| Compound | Space group | System | Functional | Remark | Result | lab value |
|---|---|---|---|---|---|---|
| TaTiSiGe | Cm | - | DFT-LDA | - | density of states within about 0.2 eV of the Fermi level 0.508 states/eV per atom; mean Fermi velocity 4.346 10⁵ m/s | - |
| BiLaNa | I4/mmm | - | DFT (PBE) | - | density of states within about 0.2 eV of the Fermi level 0.657 states/eV per atom | - |
| ZnPtZr4 | C2/m | +1% biaxial strain in the (001) plane | PW91 | - | density of states within about 0.2 eV of the Fermi level 0.732 states/eV per atom; energy relative to the unstrained cell 2.684 meV/atom; mean in-plane stress, positive in tension 2.006 GPa | - |
| B32 GaLi | - | - | DFT (PBEsol) | doubtful | density of states within about 0.2 eV of the Fermi level 0.127 states/eV per atom | - |
| ordered PtNiGe0.5Si1.5 | Pm | - | DFT-LDA | - | density of states within about 0.2 eV of the Fermi level 0.263 states/eV per atom | - |
| Bi2RuAlO6 | P4/mmm | - | PBEsol+U | - | density of states within about 0.2 eV of the Fermi level 0.366 states/eV per atom | - |
| AlMg3 | Pm-3m | - | r²SCAN+rVV10 | - | density of states within about 0.2 eV of the Fermi level 0.373 states/eV per atom; mean Fermi velocity 10.49 10⁵ m/s; shear modulus (Hill average) 27.67 GPa; Young's modulus (Hill average) 69.74 GPa; elastic constant C11 77.84 GPa; elastic constant C12 33.85 GPa | - |
| Ni5PtCoMn | Pmmm | -0.5% biaxial strain in the (001) plane | DFT (PBE) | - | density of states within about 0.2 eV of the Fermi level 1.253 states/eV per atom; spin polarisation near the Fermi level -47.60 %; largest spin moment on one atom 3.329 μB; energy relative to the unstrained cell 0.656 meV/atom; mean in-plane stress, positive in tension -1.762 GPa | - |
| RuSi2 | Fm-3m | on the lattice of NiSi2 | DFT (PBE) | - | density of states within about 0.2 eV of the Fermi level 0.611 states/eV per atom; mean Fermi velocity 6.460 10⁵ m/s | - |
| δ-SnAu | P63/mmc | - | DFT (PBEsol) | - | density of states within about 0.2 eV of the Fermi level 0.326 states/eV per atom; mean Fermi velocity 11.50 10⁵ m/s; shear modulus (Hill average) 23.68 GPa; Young's modulus (Hill average) 65.36 GPa; elastic constant C11 111.5 GPa; elastic constant C12 83.84 GPa | Young's modulus 87 GPa (nanoindentation) |
| VTiSi2 | Cmmm | +3% uniaxial strain along [001] | DFT-LDA | - | density of states within about 0.2 eV of the Fermi level 0.638 states/eV per atom; mean Fermi velocity 3.247 10⁵ m/s; uniaxial stress, positive in tension 4.432 GPa | - |
| ordered Zr0.5Ti0.5 | P-3m1 | - | r2SCAN meta-GGA | - | density of states within about 0.2 eV of the Fermi level 0.861 states/eV per atom; mean Fermi velocity 2.844 10⁵ m/s | - |
| Ni | Fm-3m | - | r2SCAN meta-GGA | - | density of states within about 0.2 eV of the Fermi level 1.224 states/eV per atom; mean Fermi velocity 3.556 10⁵ m/s; spin polarisation near the Fermi level -77.11 %; shear modulus (Hill average) 108.8 GPa; Young's modulus (Hill average) 279.7 GPa; elastic constant C11 309.8 GPa | shear modulus 80 GPa, Young's modulus 199.5 GPa (293 K, unmagnetised, soft), C11 250 GPa (single crystal, 298 K, demagnetised) |
| TiHf2Se6 | P-3m1 | +2.4% biaxial strain in the (11-20) plane, other dimensions held | PBE+D3(BJ) | doubtful | density of states within about 0.2 eV of the Fermi level 0.123 states/eV per atom | - |
| AuAg2Bi | P-6m2 | - | DFT (PBEsol) | - | density of states within about 0.2 eV of the Fermi level 0.324 states/eV per atom; Drude plasma energy (mean over directions) 7.141 eV; Drude plasma energy (in the basal plane) 7.404 eV; Drude plasma energy (along c) 6.583 eV; resistivity times mean free path, ρλ (mean over directions) 11.08 10⁻¹⁶ Ω m²; resistivity times mean free path, ρλ (in the basal plane) 10.49 10⁻¹⁶ Ω m² | - |
| GaReZn4 | F-43m | - | DFT (PBEsol) | - | density of states within about 0.2 eV of the Fermi level 0.628 states/eV per atom | - |
| CoAg | P2/m | - | DFT (PBEsol) | - | density of states within about 0.2 eV of the Fermi level 1.109 states/eV per atom; spin polarisation near the Fermi level -72.61 %; largest spin moment on one atom 1.727 μB | - |
| Ru2MoZrN2 | P4mm | - | DFT (PBEsol) | - | density of states within about 0.2 eV of the Fermi level 0.772 states/eV per atom | - |
| CuAl3 | P4/mmm | - | DFT (PBE) | - | density of states within about 0.2 eV of the Fermi level 0.299 states/eV per atom; shear modulus (Hill average) 46.33 GPa; Young's modulus (Hill average) 119.2 GPa; energy relative to the Cmmm structure -45.17 meV/atom; transverse speed of sound in a polycrystal 3.419 km/s; elastic Debye temperature 458.9 K | - |
| NiSb2Te4 | - | 2D slab, +3% biaxial strain in its plane | DFT (PBEsol) | - | density of states within about 0.2 eV of the Fermi level 0.985 states/eV per atom | - |
| NaZnSb | P4/nmm | - | rSCAN | doubtful | density of states within about 0.2 eV of the Fermi level 0.070 states/eV per atom | - |
| Ga4Ru3 | C2/m | -1% biaxial strain in the (100) plane | r2SCAN meta-GGA | - | density of states within about 0.2 eV of the Fermi level 0.698 states/eV per atom | - |
| WNb2VC4 | Pmm2 | - | DFT-LDA | - | density of states within about 0.2 eV of the Fermi level 0.677 states/eV per atom | - |
| FeNaAs | P4/nmm | -2% biaxial strain in the (001) plane | DFT (PBE) | doubtful | density of states within about 0.2 eV of the Fermi level 0.613 states/eV per atom | - |